Ni2Cu5 (space group C2/m) by DFT (PBEsol) -> volume 11 Å³/atom
Zr4PtPd3Si3Ge (space group Pm) by PET-OMat-S (machine-learned potential) -> volume 17 Å³/atom
KScO2 (space group R-3m) by DFT-LDA -> volume 13 Å³/atom
osbornite (TiN) by DFT (PBE) -> volume 10 Å³/atom; vs experiment: volume = 9.49 Å³/atom (diffraction)
zinc-blende InN by DFT (PBEsol) -> volume 15 Å³/atom; vs experiment: InN (P63mc): volume = 15.39 Å³/atom (diffraction)
Rb2SBr3I3 (space group R3m) by PET-MAD-S 1.6 (machine-learned potential) -> volume 36 Å³/atom
Zr2Mo3WN6 (space group Cm) by r2SCAN meta-GGA -> volume 11 Å³/atom
ZnIn2Te3Se (space group Cm) by DFT (PBEsol) -> volume 31 Å³/atom